First-principles data

Task: estimate the r²SCAN result for RbSr2Nb3O10 (P4/mmm).
Answer: ΔHf -3.06 eV per atom

Task: estimate the r²SCAN result for cubic Cu₅Lu.
Answer: ΔHf -0.19 eV per atom
When it is measured, the formation enthalpy is -113 kJ/mol, or -0.195 eV per atom (give or take 0.02, by direct synthesis calorimetry).

Task: estimate the r²SCAN result for AgCs₂AsI₆ (Fm3̄m).
Answer: ΔHf -0.88 eV per atom

Q: What does r²SCAN give for Cu₂Ni₃SrSb₃ (Cmcm)?
A: The ΔHf is -0.29 eV per atom.

Q: What does r²SCAN give for TcLi (P6̄m2)?
A: The ΔHf is 0.29 eV per atom.

Task: estimate the PBE result for FeB4 (Pnnm).
Answer: ΔHf -0.17 eV per atom

Task: estimate the r²SCAN result for Nb2MoAu (Ama2).
Answer: ΔHf -0.04 eV per atom

Q: What does r2SCAN+U give for Ti₂BiKO₆ (P4/mmm)?
A: The ΔHf is -2.62 eV per atom.

Q: What does PBE give for U₂CN (I4₁/amd)?
A: The ΔHf is -0.71 eV per atom.

Q: What does r2SCAN+U+rVV10 give for MnI₂ (Pnma)?
A: The ΔHf is -0.82 eV per atom.
In the lab, MnI2 (P-3m1) shows a formation enthalpy of -58 kcal/mol, or -0.838 eV/atom (298 K).

Task: estimate the PBE result for NaFeC₃N₃ (R3̄m).
Answer: ΔHf 0.00 eV per atom

Task: estimate the r2SCAN+U result for Rb2NaCoF6 (Fm-3m).
Answer: ΔHf -2.78 eV per atom

Task: estimate the r²SCAN result for In₆Cs₃Cl (Pm3̄m).
Answer: ΔHf -0.59 eV per atom

Q: What does r²SCAN give for LiSr3NbO6 (R-3c)?
A: The ΔHf is -3.01 eV per atom.

Task: estimate the r²SCAN result for Sr₃PCl₃ (Pm3̄m).
Answer: ΔHf -2.35 eV per atom

Q: What does r²SCAN give for RhCd₃RbO₅ (R3m) (spin-restricted)?
A: The ΔHf is -1.13 eV per atom.

Task: estimate the PBE result for GdIr4Sn2 (I4/mcm).
Answer: ΔHf -0.26 eV per atom

Q: What does r²SCAN give for Ni₂SiAs (P2₁/m)?
A: The ΔHf is -0.34 eV per atom.

Q: What does r²SCAN give for LiFeS2 (P1)?
A: The ΔHf is -0.91 eV per atom.

Q: What does r²SCAN give for GaPd₂La (Pnma)?
A: The ΔHf is -0.90 eV per atom.

Q: What does PBE give for InMg₄LaCa₄ (P4/m)?
A: The ΔHf is -0.18 eV per atom.

Task: estimate the r2SCAN+U result for VK₃F₆ (R3̄m).
Answer: ΔHf -3.15 eV per atom
Experimentally, VK3F6 (phase not stated) has a formation enthalpy of -3026 kJ/mol (single crystal, 298 K).

Task: estimate the r²SCAN result for alpha-quartz-type FePO₄ (P3₁21).
Answer: ΔHf -2.10 eV per atom
In experiments on it, the formation enthalpy is -1267 kJ/mol (α, 298 K).

Task: estimate the PBE result for KScSi2O6 (C2/c).
Answer: ΔHf -2.87 eV per atom

Task: estimate the HSE06 result for U₄CPS₂ (R3̄m).
Answer: ΔHf -1.54 eV per atom

Task: estimate the HSE06 result for MgCu₂S₂ (I4̄2d).
Answer: ΔHf -0.75 eV per atom

Task: estimate the r2SCAN+rVV10 result for ArCr₂CF₂ (P3̄m1).
Answer: ΔHf -1.34 eV per atom

Task: estimate the HSE06 result for Lu₃Li₃Te₂O₁₂ (R3).
Answer: ΔHf -2.30 eV per atom

Task: estimate the r2SCAN+rVV10 result for Na₂HF₄ (P2/m).
Answer: ΔHf -2.20 eV per atom

Q: What does r²SCAN give for InPO₄·H₂O (P1̄)?
A: The ΔHf is -1.86 eV per atom.

Task: estimate the r²SCAN result for NiCoMnSc (F4̄3m).
Answer: ΔHf -0.33 eV per atom

Q: What does r²SCAN give for AgFe(SO4)2 (C2/m)?
A: The ΔHf is -1.35 eV per atom.